With r²SCAN+U, we obtain for Cs2Co2O5 (Cmc2_1, orthorhombic) a net magnetization of 0.00 μ_B/atom.
With G0W0 from HSE06, we obtain for Rb7Br9 (P2/m, monoclinic) (start: HSE06) a lowest direct QP gap from one-shot GW starting from HSE06 of 5.33 eV and an Eg^dir − Eg (HSE06+G0W0) of 0.02 eV.
With PBE, we obtain for Mg2MnCrTe4 (I-42m, tetragonal) a largest atom-resolved magnetic moment of 4.13 Bohr magnetons, a μ0M of 0.00 T, an absolute value of the spin polarization at EF of 0.0 % and an energy of the lowest non-ferromagnetic order relative to the ferromagnetic state of -17 meV per magnetic atom.
Calculations on Pb2ZnWO6 (Pmn21) with r²SCAN+rVV10 yield a volume per atom of 13.2 A^3/atom.
Calculations on RaSrSnO4 (C2/m) with r2SCAN yield a volume per atom of 16.2 A^3/atom.
With r2SCAN, we obtain for Ac6CoIn2 (Immm, orthorhombic) a volume per atom of 37.5 A^3/atom.
Calculations on trigonal Mg3Bi2 with PBE yield a shear modulus μ of 14 GPa and an E-modulus of 38 GPa. Experiment gives it a shear modulus of 13.4 GPa (resonant ultrasound spectroscopy) and a Young's modulus of 36 GPa (by resonant ultrasound spectroscopy).
Calculations on Fe2OBr4 (C2/m, monoclinic) (transition: Néel) with r²SCAN+U+rVV10 fit to orders yield a θCW (fit to energies of magnetic configurations) of -840 K.
With r2SCAN, we obtain for VRe4B3 (I4/mcm) a volume per atom of 10.9 A^3/atom.
Calculations on CsLi(BF4)2 (R-3, rhombohedral) with HSE06 yield a calculated Eg of 10.08 eV.
With HSE06, we obtain for Na3Lu3Te2O12 (P1, triclinic) an E_form of -2.27 eV/atom.
With r²SCAN+U, we obtain for ZnFeSn2O6 (P1, triclinic) (remark: the magnetic order is undecided) a largest atom-resolved magnetic moment of 3.41 Bohr magnetons, a μ0M of 0.00 T and an energy of the lowest non-ferromagnetic order relative to the ferromagnetic state of -1 meV per magnetic atom.